{"formula": "Ge₂SbP₃", "sg": "Pnma, orthorhombic", "xc": "r2SCANh", "formation energy [eV/atom]": -0.02}
{"formula": "NbP₅O₁₅", "sg": "P1, triclinic", "xc": "a learned potential, on a structure that the potential relaxed and DFT didn't", "volume by a learned potential, on a structure that it relaxed and DFT didn't [Å³ per atom]": 13.42, "formation energy by a learned potential, on a structure that it relaxed and DFT didn't [eV per atom]": -2.359, "energy above rivals by a learned potential, on a structure that it relaxed and DFT didn't [meV per atom]": 60}
{"formula": "potassium azide", "sg": "C2/m, monoclinic", "xc": "r2SCAN+rVV10", "formation energy [eV/atom]": -0.22, "lab value": "KN3 (I4/mcm): formation enthalpy = -1.4 kJ/mol (298 K)"}
{"formula": "Pt₂H", "sg": "Cmm2, orthorhombic", "xc": "r2SCAN+rVV10", "net magnetic moment [μB/atom]": 0.00}
{"formula": "MgMnSeS", "sg": "Pmm2", "xc": "r2SCAN", "largest atomic moment [μB]": 4.19, "magnetisation [T]": 0.00, "lead of parallel spins over the best other order [meV per magnetic atom]": -90}
{"formula": "Cs2HfSe2S", "sg": "Cmcm", "xc": "the Bethe-Salpeter equation (on r2SCAN's bands)", "binding energy of the lowest singlet exciton by the Bethe-Salpeter equation [eV]": 0.567, "height of the first bright exciton above the lowest singlet [meV]": 0.000, "separation of the lowest singlet from the first that isn't dark [meV]": 0.000, "height of the lowest singlet exciton above the lowest triplet [meV]": 83.8}
{"formula": "NaScO2", "sg": "I41/amd", "xc": "r2SCAN", "calculated band gap [eV]": 4.07}
{"formula": "LuAlO3", "sg": "Pnma", "xc": "r2SCAN+rVV10", "calculated band gap [eV]": 6.81}
{"formula": "Rh₃PtPbSb₃", "sg": "P3m1, trigonal", "xc": "PBEsol", "density [g/cm³]": 11.44, "states at Fermi level [per eV per atom]": 0.52}
{"formula": "cubic zirconium monoboride", "xc": "r2SCAN", "volume [Å³/atom]": 14.8}
{"formula": "LiBeH₂(BH₄)", "sg": "C2, monoclinic", "xc": "r2SCAN, static, by perturbation theory", "powder-averaged static d [pm/V]": 0.24, "largest static d for like polarisations [pm/V]": 0.56}
{"formula": "TlNdSe₂", "sg": "R3̄m, rhombohedral", "xc": "HSE06", "remark": "4f levels left out", "calculated least direct gap [eV]": 2.45}
{"formula": "Bi₂Te₂S", "sg": "R3̄m, rhombohedral", "xc": "HSE06+D3", "calculated band gap [eV]": 0.44, "lab value": "band gap = 0.22 eV (polycrystal, from the Seebeck coefficient against temperature)"}
{"formula": "GeBrF", "sg": "Pnma, orthorhombic", "xc": "rev-vdW-DF2", "net magnetic moment [μB/atom]": 0.00}
{"formula": "TiSn₂O₄", "sg": "P4₂/mbc, tetragonal", "xc": "r2SCAN", "net magnetic moment [μB/atom]": 0.00}
{"formula": "Ti₅AlC₃H", "sg": "P3m1, trigonal", "xc": "r2SCAN", "logarithmic mean energy of the phonons that couple [meV]": 38.2, "London penetration depth without defects in r2SCAN [nm]": 72, "coherence length without defects in r2SCAN [nm]": 526, "product of λ and the phonons' mean square energy in r2SCAN [meV²]": 1065}
{"formula": "PbCl2-type zirconium diantimonide", "xc": "r2SCAN", "density [g/cm³]": 7.63, "energy above competing phases [meV/atom]": 7, "cohesive energy [eV/atom]": 4.22, "states at Fermi level [per eV per atom]": 0.18}
{"formula": "Zr₃Sb", "sg": "Pm3̄n, cubic", "xc": "r2SCAN+rVV10, for the best-conducting or the mean polarisation", "energy of the lowest plasmon for the best-conducting or the mean polarisation [eV]": 17.74}
{"formula": "CaSc₂S₄", "sg": "Pnma, orthorhombic", "xc": "r2SCAN", "formation energy [eV/atom]": -2.27}
{"formula": "LiCo₂AuO₄", "sg": "P3̄m1, trigonal", "case": "temperature: 300", "xc": "Boltzmann equation in PET-MAD, on a structure that the potential relaxed and DFT didn't", "share of the lattice thermal conductivity that is tunnelling between modes at 300 K by the Boltzmann equation in a learned potential [%]": 1, "share of the heat-carrying phonons' scattering that is by four-phonon collisions at 300 K by the Boltzmann equation in a learned potential [%]": 10, "free path beyond which half of the heat is carried at 300 K by the Boltzmann equation in a learned potential [nm]": 32.4}
{"formula": "lanthanum beryllate", "sg": "C2/c, monoclinic", "xc": "r2SCAN", "calculated band gap [eV]": 4.44}
{"formula": "lithium hydrogen phosphate", "sg": "Pnma, orthorhombic", "xc": "a symmetry test for piezoelectricity", "size of the longitudinal piezoelectric coefficient d along c [pC/N]": 0.0, "largest coupling of a longitudinal thickness vibration [%]": 0.0, "largest longitudinal piezoelectric strain coefficient [pC/N]": 0.0, "largest longitudinal piezoelectric stress coefficient [C/m²]": 0.00, "largest transverse coefficient e31,f of a clamped film [C/m²]": 0.00, "largest longitudinal piezoelectric voltage coefficient [mV m/N]": 0}
{"formula": "BiBO", "sg": "C2, monoclinic", "xc": "r2SCAN+rVV10", "volume [Å³/atom]": 10.4, "lab value": "volume = 11.13 Å³/atom (diffraction)"}
{"formula": "BaPdSb₂", "sg": "Cmcm, orthorhombic", "xc": "phonons alone in PBEsol, at 300 K", "mean free path of electrons at 300 K [nm]": 8.6}